Simulation summary

Pd9Ag2Sn (space group P4/mmm) by r2SCAN => atomic volume 15.6 Å^3/atom
CsLi2YI6 (space group P1) by r2SCAN+rVV10 => atomic volume 42.1 Å^3/atom
Mn3F8·12H2O (space group P-1) by r2SCAN+U+rVV10 => atomic volume 8.7 Å^3/atom
V10Ga6C (space group P-31m) by r2SCAN => atomic volume 13.3 Å^3/atom
PBr3 (space group Pnma) by r2SCAN+rVV10 => atomic volume 31.6 Å^3/atom
La4Zn3 (space group R-3m) by r2SCAN => atomic volume 28.9 Å^3/atom
CsBrF2 (space group R-3m) by r2SCAN => atomic volume 31.0 Å^3/atom
HfAgIn2 (space group P4/mmm) by r2SCAN => atomic volume 20.4 Å^3/atom
K2PbAs2O7 (space group R32) by r2SCAN => atomic volume 17.9 Å^3/atom
Rh5In7 (space group I4mm) by r2SCAN => atomic volume 19.7 Å^3/atom
HfZrIr2Sb2 (space group Pm) by r2SCAN => atomic volume 21.0 Å^3/atom
CsTlTiF6 (space group P312) by r2SCAN => atomic volume 22.3 Å^3/atom
BaBiNbO6 (space group P-31c) by r2SCAN => atomic volume 16.6 Å^3/atom
FeIrCuZn (space group I-4m2) by r2SCAN => atomic volume 13.0 Å^3/atom
V5Cr5Ge6 (space group Cm) by r2SCAN => atomic volume 14.2 Å^3/atom
Na2UCl6 (space group P4_2/mnm) by r2SCAN+U => atomic volume 28.7 Å^3/atom
YRuIn (space group P2_1/m) by r2SCAN => atomic volume 21.1 Å^3/atom
Ba2Ga3Al6 (space group P-62m) by r2SCAN => atomic volume 22.5 Å^3/atom
Y2ScGaO (space group P4/mmm) by r2SCAN => atomic volume 19.3 Å^3/atom
C5H8O4 (space group C2/c) by r2SCAN+rVV10 => atomic volume 8.1 Å^3/atom [lab value: volume 8.69 Å³/atom (130 K, diffraction)]
CmTe2 (space group P4/nmm) by r2SCAN+rVV10 => atomic volume 29.7 Å^3/atom
Sr2MnNi3Ge4 (space group P-4m2) by r2SCAN => atomic volume 17.9 Å^3/atom
Ra2ThS6 (space group P4_2/nmc) by r2SCAN+rVV10 => atomic volume 28.0 Å^3/atom
ScPtP (space group P-6m2) by r2SCAN => atomic volume 17.0 Å^3/atom